Computed values

## Co₂RhNiP₂ (space group P6̄2m), at 5 gigapascals
PBE results
atomic volume: 11.4 Å³/atom

## SiO₂ (space group I4̄)
MACE-MPA-0 (machine-learned potential) results
remark: doubtful
atomic volume: 16.6 Å³/atom
expt.: SiO2 (P3221): volume = 12.56 Å³/atom (diffraction)

## PtCuAl4 (space group Cmmm)
PBE results
atomic volume: 17.2 Å³/atom

## PdNi₃Si₂ (space group P3̄m1), at 3 gigapascals
SevenNet-0 (machine-learned potential) results
atomic volume: 11.7 Å³/atom